DFT results

DFT-r2SCAN gives Cd2P2O7 (C2/m) (external pressure of 3 GPa) a computed band-gap energy of 3.83 eV.
DFT-PBEsol gives AgSn2As2 (R-3m) an average volume per atom of 22.8 Å3/atom.
DFT-PBE gives ScRuP (P-62m) (-2% equibiaxial strain in (0001)) a strain component in the direction normal to (0001) of 1.672 %.
PET-OMat-S (machine-learned potential) gives Ti2ZnSn (Pmmm) (external pressure of 1.5 GPa) an average volume per atom of 17.2 Å3/atom.
MACE-MPA-0 (machine-learned potential) gives In3Al3N4As2 (P3m1) (+0.75% biaxial strain in the (0001) plane) a strain energy per atom of 0.973 meV/atom and a half-trace of the in-plane stress tensor (compression negative) of 1.186 GPa.
GFN1-xTB (tight binding) gives Ga3AlO6 (Cm) an average volume per atom of 11.1 Å3/atom.
DFT-PBEsol predicts that ScAuGe (P6_3mc) (+3% equibiaxial strain in (11-20)) has a strain energy per atom of 14.71 meV/atom and a half-trace of the in-plane stress tensor (compression negative) of 4.066 GPa.
DFT-PBEsol gives half-Heusler YNiBi (F-43m) (+1.5% equibiaxial strain in (001)) an average volume per atom of 22.3 Å3/atom.
DFT-PBE gives PtCu2Al (P2/m) a heat of formation of -0.41 eV per atom.
DFT-PBEsol predicts that SrFeCO2 (P4/mmm) has an average volume per atom of 11.5 Å3/atom.
DFT-r2SCAN predicts that TiNb2TaC4 (P2/m) (uniaxial strain ∥ [010]: +1.2%) has a longest Ti–neighbour distance in the first coordination sphere of 2.213 Å and an average transverse strain of -0.266 %.
DFT-PBE predicts that a sheet of HfSnSe2Te2 (+1% in-plane biaxial strain) has a N(E) within ~0.2 eV of EF of 0.257 states/eV per atom, a strain energy per atom of 1.742 meV/atom and an average in-plane stress σ2D (+ tensile, − compressive) of 0.591 N/m.
DFT-PBE predicts that AgCrSSe (R3m) (at 6 GPa) has a maximum spin magnetic moment on a single atom of 2.693 Bohr magnetons.
DFT-PBEsol predicts that V2NbN3 (P-6m2) (lattice parameters set to Ta2NbN3 values) has a computed band-gap energy of 0.00 eV.
DFT (LDA) gives InGa3N4 (Cm) a me* of 0.11 m_e.
DFT-PBEsol gives rock-salt InN an average volume per atom of 12.5 Å3/atom. Experimentally, InN (P63mc) has a volume of 15.39 Å³/atom (diffraction).
DFT-PBE gives CaScGa8 (C2/m) (under +1.5% shear between [001] and [010]) (remark: doubtful) a N(E) within ~0.2 eV of EF of 0.411 states/eV per atom.
GFN1-xTB (tight binding) predicts that wurtzite InAs (P63mc) has a G_Hill of 14.65 GPa, a Young's modulus (Voigt–Reuss–Hill average) of 40.25 GPa, an elastic stiffness constant C11 of 73.60 GPa, an elastic stiffness constant C12 of 44.41 GPa, an elastic stiffness constant C13 of 37.86 GPa and an elastic stiffness constant C33 of 90.75 GPa. When InAs (F-43m) is measured, the Young's modulus is 74 GPa. When InAs (zincblende, F-43m) is measured, the shear modulus is 31.4 GPa (isotropic polycrystal average).
DFT-PBE gives InGaAs2 (P3m1) (+1.5% equibiaxial strain in (11-20)) a strain energy per atom of 3.929 meV/atom and a half-trace of the in-plane stress tensor (compression negative) of 1.599 GPa.
DFT-PBEsol predicts that Cd2PI (R3m) (+1.5% equibiaxial strain in (0001)) has a strain energy per atom of 3.870 meV/atom and a half-trace of the in-plane stress tensor (compression negative) of 1.385 GPa.
MACE-MPA-0 (machine-learned potential) predicts that Al3As2Sb (Imm2) (uniaxial strain ∥ [010]: -1%) has a wavenumber of the lowest-lying optical phonon at the Brillouin zone centre (negative if imaginary) of 78.87 cm-1.
DFT (LDA) predicts that Cs2TiF6 (P-3m1) has a computed smallest valence-to-conduction band gap at the same k-point of 5.036 eV.
DFT-r2SCAN predicts that cubic double perovskite Ba2YNbO6 has a wavenumber of the lowest-lying optical phonon at the Brillouin zone centre (negative if imaginary) of -78.39 cm-1.
WC gives ScAlO3 (R3c) (at 2 GPa) a computed smallest valence-to-conduction band gap at the same k-point of 4.849 eV.